BaSrZn₂Cl₈ (space group I4̄, #82) by r²SCAN → V/N 27 Å³/atom
VAlO3 (space group P63/mmc), spins up-down-up-down by LDA → calculated band gap 0.0 eV
Na3Cl2Br (space group P-3m1) by PBEsol → heat of formation -1.8 eV/atom
ZrSn2S2Te2Se2 (space group C2/m) by HSE06+D3(BJ) → calculated band gap 0.0 eV
InBi₄Se₇ (space group P3̄m1, #164), (0001) in-plane biaxial strain of +1% by rVV10 → strain-induced change in total energy 1.035 meV atom⁻¹, average in-plane stress (tensile positive) 0.617 GPa
MnB2 (space group Pmmn) by PBEsol+DMFT → largest persistent d-electron local moment in the paramagnet 0.410 Bohr magnetons, largest instantaneous d-electron local moment 1.901 Bohr magnetons, m*/m_band 1.525
alpha-alane (AlH₃) by HSE06@PBE → calculated band gap 3.6 eV; vs experimental value: optical gap 3.72 eV (powder, UV-vis diffuse reflectance absorption edge)
Mg₇Zn (space group P6̄m2, #187), uniaxial strain ∥ [11̄00]: +1%, transverse dimensions constant by rVV10 (remark: doubtful) → density of states within about 0.2 eV of the Fermi energy 0.340 states/eV per atom
Ni3Al4 (space group R-3m) by MACE-MPA-0 (machine-learned potential) (remark: without LO-TO splitting) → maximum zone-center phonon frequency (no LO-TO splitting) 300 cm-1
MgCd (space group R3̄m, #166) by r²SCAN → V/N 22 Å³/atom; vs experimental value: MgCd (Pmma): volume 21.31 Å³/atom (diffraction)
ScSi₂ (space group Cmcm, #63), [010]–[100] shear strain: +4.5% by r²SCAN+D3(BJ) → calculated band gap 0.0 eV
Li3GaN2 (space group Ia-3), -1% biaxial strain in the (110) plane by PET-OMat-S (machine-learned potential) → strain-induced change in total energy 1.441 meV atom⁻¹, average in-plane stress (tensile positive) -2.498 GPa